{"formula": "K35F39", "sg": "P2/m", "xc": "HSE06", "calculated energy gap [eV]": 3.24}
{"formula": "calcite-type GaBO3", "sg": "R-3c", "xc": "G₀W₀@r2SCAN", "calculated smallest vertical QP gap minus fundamental QP gap (G₀W₀ without e–h interaction) [eV]": 0.00}
{"formula": "CaN", "sg": "R-3m", "xc": "HSE06", "maximum local moment m_max [μ_B]": 0.93, "spontaneous magnetization [T]": 0.00, "energy of the lowest non-ferromagnetic order relative to the ferromagnetic state [meV per magnetic atom]": -13}
{"formula": "CaLaReO6", "sg": "Aea2", "xc": "r2SCAN", "crystallographic density Dx [g/cm^3]": 5.52, "cohesive energy [eV per atom]": 6.08}
{"formula": "CdNiF5", "sg": "C2/c", "xc": "HSE06", "maximum local moment m_max [μ_B]": 0.84, "spontaneous magnetization [T]": 0.00, "energy of the lowest non-ferromagnetic order relative to the ferromagnetic state [meV per magnetic atom]": -17}
{"formula": "TiFeSi", "sg": "P-62m", "xc": "r2SCAN", "crystallographic density Dx [g/cm^3]": 5.54, "energy above the lowest-energy combination of other phases [meV per atom]": -31, "cohesive energy [eV per atom]": 5.32, "electronic density of states at the Fermi level N(EF) [per eV per atom]": 0.43, "measured": "TiFeSi (ordered Fe2P-type superstructure, orthorhombic, Ima2): density 5.57 g/cm³ (directly measured density)"}
{"formula": "CrCO3", "sg": "C2/c", "case": "double counting: following, kelvin: 600", "xc": "PBEsol+DMFT at 600 K, paramagnetic", "DMFT band gap in the paramagnetic phase [eV]": 2.5, "maximum persistent local moment μ_loc (one Cartesian component, paramagnetic DMFT) [μ_B]": 3.9, "largest instantaneous local magnetic moment along one axis from DMFT [μ_B]": 3.96}
{"formula": "Zr2Ta2B15", "sg": "P-6m2", "xc": "r2SCAN", "calculated energy gap [eV]": 0.00}
{"formula": "CrOF", "sg": "Pmn21", "xc": "r2SCAN+U", "maximum altermagnetic spin splitting [eV]": 0.14, "mean altermagnetic band splitting [eV]": 0.032, "energy by which the lowest altermagnetic ordering is favored over its best non-AM competitor [meV per magnetic atom]": 0.9}
{"formula": "Mn2Fe2Co3Ni", "sg": "P4/mmm", "case": "transition: Curie", "xc": "PBE force theorem, mean field", "mean-field Curie temperature from the magnetic force theorem [K]": 2108}
{"formula": "Y2CF2", "sg": "P-3m1", "xc": "HSE06", "calculated energy gap [eV]": 1.95}
{"formula": "AgInTe2", "sg": "I-42d", "xc": "r2SCAN+rVV10", "volume [Å³ per atom]": 33.4, "measured": "volume 33.02 Å³/atom (diffraction)"}
{"formula": "LiCu2Si", "sg": "Fm-3m", "case": "compare: elements", "xc": "PBEsol", "DFT energy gap at the PBEsol level [eV]": 0.00}
{"formula": "HP2O2F3", "sg": "P21", "xc": "r2SCAN+D4", "total magnetic moment per atom [μ_B/atom]": 0.00}
{"formula": "CsPH2", "sg": "P21/m", "case": "gap: G0W0, wavelength: 589, thickness: 500", "xc": "an independent-particle absorption spectrum (r2SCAN, shifted to G0W0's gap)", "reciprocal dispersive power": 26.2}
{"formula": "LiAlB8", "sg": "Cmmm", "xc": "PBE", "total magnetic moment per atom [μ_B/atom]": 0.00}
{"formula": "Li4PdO4", "sg": "Pc", "xc": "r2SCAN", "crystallographic density Dx [g/cm^3]": 4.12, "energy above the lowest-energy combination of other phases [meV per atom]": 58, "cohesive energy [eV per atom]": 3.98}
{"formula": "Eu4As2O", "sg": "I4/mmm", "xc": "r2SCAN+rVV10", "rigidity modulus [GPa]": 36, "Young's modulus E [GPa]": 90}
{"formula": "K2OsSnH6", "sg": "P3m1", "xc": "r2SCAN", "calculated minimum direct energy gap [eV]": 1.90}
{"formula": "CdMnI4", "sg": "I-4", "xc": "r2SCAN+rVV10", "maximum local moment m_max [μ_B]": 4.42, "spontaneous magnetization [T]": 0.00, "energy of the lowest non-ferromagnetic order relative to the ferromagnetic state [meV per magnetic atom]": -1}
{"formula": "YCo3Ni2", "sg": "P6/mmm", "case": "double counting: fixed, kelvin: 600", "xc": "PBEsol+DMFT at 600 K with a fixed double counting", "spectral weight on magnetic ions normalised to the total at the poorer edge of the DMFT energy gap, assigned 0 if there is no gap or a broad band sets it [%]": 0.0}
{"formula": "Cs2AgCuBr6", "sg": "I4/mmm", "xc": "HSE06", "calculated energy gap [eV]": 0.00}
{"formula": "Bi2SeS2", "sg": "P-3m1", "xc": "r2SCANh", "calculated minimum direct energy gap [eV]": 1.79, "calculated band gap with SOC [eV]": 1.05, "crystallographic density Dx [g/cm^3]": 6.55, "energy above the lowest-energy combination of other phases [meV per atom]": 41}
{"formula": "AlOBr", "sg": "Pmmn", "xc": "r2SCAN+rVV10", "crystallographic density Dx [g/cm^3]": 4.15, "energy above the lowest-energy combination of other phases [meV per atom]": 50, "cohesive energy [eV per atom]": 5.07}
{"formula": "NbFe6Al6", "sg": "Immm", "xc": "r2SCAN", "total magnetic moment per atom [μ_B/atom]": 0.94}
{"formula": "ScIBr", "sg": "P-1", "xc": "r2SCAN+rVV10", "crystallographic density Dx [g/cm^3]": 4.61, "energy above the lowest-energy combination of other phases [meV per atom]": 6, "cohesive energy [eV per atom]": 3.92}
{"formula": "BiZnO2I", "sg": "P4mm", "xc": "r2SCAN+D4", "crystallographic density Dx [g/cm^3]": 7.05, "energy above the lowest-energy combination of other phases [meV per atom]": 68}
{"formula": "Cs2ReBr6", "sg": "Fm-3m", "xc": "r2SCAN+rVV10", "total magnetic moment per atom [μ_B/atom]": 0.00}
{"formula": "MoFeP", "sg": "Pnma", "xc": "r2SCAN", "maximum local moment m_max [μ_B]": 0.44, "spontaneous magnetization [T]": 0.00, "abs((N_↑ − N_↓)/(N_↑ + N_↓)) at EF [%]": 0.0, "energy of the lowest non-ferromagnetic order relative to the ferromagnetic state [meV per magnetic atom]": -4}
{"formula": "EuRe2", "sg": "Fd-3m", "xc": "r2SCAN", "maximum local moment m_max [μ_B]": 6.58, "spontaneous magnetization [T]": 0.00, "abs((N_↑ − N_↓)/(N_↑ + N_↓)) at EF [%]": 0.0}
{"formula": "Ac2GeCl2", "sg": "P-3m1", "xc": "PBE", "crystallographic density Dx [g/cm^3]": 6.08, "energy above the lowest-energy combination of other phases [meV per atom]": -13, "cohesive energy [eV per atom]": 4.49}
{"formula": "Na3ZnAlS4", "sg": "I41cd", "xc": "r2SCANh", "total magnetic moment per atom [μ_B/atom]": 0.00}